Calculated properties

At the LAK level, Ca₂WTeO₈ in I-4 (remark: doubtful) shows a harmonic mean of the directional hole effective masses of 2.945 mₑ. Experimentally, unstrained NiF2 (rutile, P42/mnm) has an ordered moment of 1.99 μB (powder, for Ni, neutron diffraction). According to GGA-PBEsol, rutile-type NiF₂ (+1.6% (001) biaxial strain, out-of-plane dimension fixed) has a harmonic mean of the directional hole effective masses of 6.394 mₑ, a highest spin moment of any atom of 1.573 μB, a strain energy per atom of 4.367 meV atom⁻¹ and a mean in-plane normal stress in the tension-positive convention of 3.850 GPa.